Simulation summary

1. Ta3Mo2C5 (Immm): WC DOS near EF (about ±0.2 eV) 0.454 states/eV per atom
2. TiSi2C3 (Imm2): r2SCAN+rVV10 (remark: doubtful: it includes the strain energy of another functional's geometry) E_f 0.20 eV/atom
3. Sc2Ge2Se5 (P-3m1): LDA (VWN) effective mass of electrons 0.22 mₑ
4. ordered Ge0.25Si0.75 (Pmc21), sheared by +4.5% between the [001] and [100] axes: Tersoff (force field) E_strain 6.273 meV per atom, shearing stress 2.153 GPa
5. Cs2NaBiCl6 (P4/mmm), at 8 GPa: r²SCAN mean atomic volume 26.1 Å^3/atom [measured: Cs2NaBiCl6 (Fm-3m) at ambient pressure: volume = 31.87 Å³/atom (298 K, diffraction)]
6. K2Cr2Ga2O7 (P-3m1): r²SCAN maximum site-projected spin moment 2.780 Bohr magnetons
7. AlNb3 (R-3m): BLYP DOS near EF (about ±0.2 eV) 0.812 states/eV per atom, mean magnitude of the group velocity on the Fermi surface 4.540 10⁵ m/s
8. OsSbSe (P21/c), +2.4% biaxial strain parallel to (001), zero out-of-plane strain: PBEsol (remark: doubtful) effective mass of electrons 0.61 mₑ
9. ScAlO3 (I4/mcm): PBE calculated band gap 2.76 eV
10. β-SnTe: LDA bulk modulus B 49 GPa [measured: bulk modulus = 37.8 GPa (isotropic average of measured elastic constants)]
11. Co6PtNi (P-6m2), -1% [11-20] uniaxial strain: PBEsol lattice parameter a 5.032 Å, c-axis lattice parameter 4.039 Å, calculated density 11.47 g/cc, mean nearest-neighbour (NN) spacing 2.442 Å, shortest center-to-vertex distance in the Ni coordination polyhedron 2.488 Å, d_max from Ni to its first coordination shell 2.517 Å
12. ordered Ta0.5Nb0.5N (P-6m2): r²SCAN (remark: doubtful) DOS near EF (about ±0.2 eV) 0.047 states/eV per atom
13. Mo: PBEsol mean atomic volume 15.3 Å^3/atom [measured: volume = 15.58 Å³/atom (diffraction)]
14. ordered Ta0.5Nb0.5Te2 (P-6m2): LDA calculated band gap 0.00 eV
15. Ga2AlPAs2 (P3m1), +1.5% biaxial strain parallel to (11-20), zero out-of-plane strain: LDA directionally averaged hole effective mass (harmonic mean) 0.123 mₑ, E_strain 5.651 meV per atom, average in-plane stress (σxx + σyy)/2 (tensile > 0) 2.723 GPa
16. Pt2Pd3Ge2Sn3 (P3m1), at 2 GPa: r²SCAN mean atomic volume 19.7 Å^3/atom
17. ZnCdSn2O6 (Cm): PBE mean atomic volume 14.1 Å^3/atom
18. wurtzite CdSe: PBEsol mean atomic volume 28.3 Å^3/atom [measured: volume = 28.05 Å³/atom (diffraction)]
19. ThSn3 (Pm-3m), on the lattice of ThRh3: r²SCAN calculated band gap 0.00 eV [measured: unstrained ThSn3 (L1_2, Pm-3m): band gap = 0 eV (a metal, no gap)]
20. HfSiO4 (F-43m): PBE0@PBE calculated band gap 7.13 eV [measured: HfSiO4 (amorphous): band gap = 6.0 eV]
21. LiCa4GaAs4 (Cm), +1.6% [001] uniaxial strain: PBE E_strain 0.825 meV per atom, longitudinal stress in uniaxial tension (+) or compression (−) 0.689 GPa
22. ordered Ga0.5Al0.5As0.5Sb0.5 (R3m), using the GaAlPSb cell parameters: PBE mean nearest-neighbour (NN) spacing 2.494 Å, average distance from the As site to its 4 nearest neighbors 2.483 Å
23. SrAl2TiO6 (R32), at 3 GPa: r²SCAN lattice parameter a 5.169 Å, c-axis lattice parameter 12.84 Å, calculated density 4.787 g/cc, mean nearest-neighbour (NN) spacing 1.905 Å, shortest center-to-vertex distance in the Ti coordination polyhedron 1.911 Å, d_max from Ti to its first coordination shell 1.911 Å
24. RbLuSe2 (R-3m): revPBE+D3 calculated band gap 2.11 eV
25. 2H-SiC (P63mc), started as wurtzite: Vashishta (force field) bulk modulus B 236 GPa [measured: SiC (cubic, F-43m): bulk modulus = 225 GPa]
26. SrSi6N8 (Imm2): HSE06@PBE calculated band gap 4.49 eV [measured: band gap = 3.6 eV (powder, diffuse reflectance edge)]
27. SrPd2As2 (I4/mmm): revTPSS mean atomic volume 19.5 Å^3/atom
28. Fe4PtPdNi2 (Pmm2): EAM (force field) G_Hill 47.26 GPa, VRH-averaged elastic modulus E 128.7 GPa, Hill-averaged Poisson ratio 0.361, isotropic aggregate VP 4.443 km/s, speed of sound (shear waves, polycrystal) 2.070 km/s, elastic Debye temperature θD 302.4 K
29. ordered GaSe0.25S0.75 (P3m1), (0001)-plane biaxial strain: +1.5%: PET-OMat-S+D3(BJ) (machine-learned potential) (remark: without LO-TO splitting) top zone-centre optical mode 336 cm-1
30. ordered In0.5Ga0.5Se0.5Te0.5 (P-3m1): PBE+D3(BJ) c44 10.30 GPa, Hill-averaged Poisson ratio 0.260
31. NiCu3 (R-3m), (0001)-plane biaxial strain: -1%: PBE (remark: doubtful) relative change in the (0001) interplanar spacing 0.671 %
32. Sb3ScSe2Te4, sheet: PBE (remark: doubtful) effective mass of electrons 0.15 mₑ